We ran GW (G0W0 from PBE) on rhombohedral As2Te2S (#160) and found that its calculated band-gap energy is 0.36 eV. Experimentally, LiH (Fm-3m) has a highest zone-centre phonon of 592.4 cm⁻¹. When hexagonal LiH (#194) is calculated with MACE-MPA-0 (machine-learned potential) (remark: without LO-TO splitting), the highest Γ-point phonon frequency is 930 cm⁻¹.